Compound; Symmetry; System; Method; Volume [Å³ per atom]; expt.
Cd2Hg2O3S; P4/mmm; -; DFT-PBEsol; 15; -
Ni2In-type Co2Ge; -; at 2 GPa; DFT-PBE; 11; -
InGaZnO4; R3m; -; DFT-PBEsol; 12; -
CuPt-ordered AlInP2; R3m; -; GFN1-xTB (tight binding); 24; -
AlB4InMn4; Cmmm; (100)-layered antiferromagnetic order; DFT-PBEsol; 10; -
BeP2SSc2; P-6m2; at 6 GPa; PET-MAD-S 1.6+D3(BJ) (machine-learned potential); 19; -
WZ AlAs; -; -; PBE+D2; 23; AlAs (F-43m): volume 22.67 Å³/atom (diffraction)
Cs2InFeF6; Fm-3m; -; PBE+U; 20; -